Simulation summary

With DFT (PBE), we obtain for LiH<sub>2</sub>N (P4<sub>2</sub>/ncm) (remark: doubtful: it includes the strain energy of another functional's geometry) a formation energy of -0.45 eV atom⁻¹. When LiH2N (I-4) is measured, the formation enthalpy is -179.5 kJ/mol (powder, 298.15 K, National Bureau of Standards selected thermochemical value). Calculations on WS3 (P-421m) with SevenNet-l3i5 (machine-learned potential) (remark: doubtful: it includes the strain energy of another functional's geometry) yield a formation energy of -0.17 eV atom⁻¹. With PBE+U, we obtain for MnCrK<sub>2</sub>F<sub>8</sub> (P2<sub>1</sub>/c) a formation energy of -3.04 eV atom⁻¹. Calculations on Ta3Ti2V2C7 (R-3m) with PET-MAD-S 1.6 (machine-learned potential) yield a formation energy of -0.79 eV atom⁻¹. Calculations on Al<sub>2</sub>B<sub>4</sub>N<sub>3</sub>As<sub>3</sub> (P3m1) with PET-MAD-S 1.6 (machine-learned potential) (remark: doubtful: it includes the strain energy of another functional's geometry) yield a formation energy of 0.23 eV atom⁻¹. Calculations on PdCoB (Ima2) with MACE-MPA-0 (machine-learned potential) yield a formation energy of -0.07 eV atom⁻¹. Calculations on Mo4Mn2B (Fd-3m) with DFT (PBE) yield a formation energy of -0.01 eV atom⁻¹. Calculations on hexagonal Fe<sub>2</sub>P with DFT (PBE) (remark: doubtful: it includes the strain energy of another functional's geometry) yield a formation energy of -0.41 eV atom⁻¹. In the lab, it shows a formation enthalpy of -39 kcal/mol (298 K). With RPBE, we obtain for Ir<sub>3</sub>PtGe<sub>4</sub> (Pm) (remark: doubtful: it includes the strain energy of another functional's geometry) a formation energy of -0.33 eV atom⁻¹. With DFT-LDA, we obtain for ordered WS<sub>0.25</sub>Se<sub>1.75</sub> (P3m1) (remark: doubtful: it includes the strain energy of another functional's geometry) a formation energy of -0.65 eV atom⁻¹. Calculations on OsHgSr<sub>2</sub>O<sub>6</sub> (Fm-3m) with SCAN (remark: doubtful: it includes the strain energy of another functional's geometry) yield a formation energy of -1.72 eV atom⁻¹. With DFT (r2SCAN), we obtain for SnO<sub>2</sub> (P6<sub>2</sub>22) (remark: doubtful: it includes the strain energy of another functional's geometry) a formation energy of -1.41 eV atom⁻¹. As measured, SnO2 (rutile, P42/mnm) has a formation enthalpy of -138.8 kcal/mol. Calculations on B2 ZnTi (Pm-3m) with DFT (r2SCAN) yield a formation energy of -0.23 eV atom⁻¹. Calculations on Ga<sub>2</sub>S<sub>3</sub> (R-3c) with SevenNet-l3i5 (machine-learned potential) yield a formation energy of -0.47 eV atom⁻¹. In experiments on Ga2S3 (Cc), the formation enthalpy is -122.8 kcal/mol (298 K). Calculations on Ni<sub>2</sub>CoTa<sub>3</sub>C (Fd-3m) with DFT (PBE) yield a formation energy of -0.36 eV atom⁻¹. With DFT (PBE), we obtain for Mn<sub>4</sub>ZrCaSi<sub>4</sub> (C2/m) (remark: doubtful: it includes the strain energy of another functional's geometry) a formation energy of -0.49 eV atom⁻¹.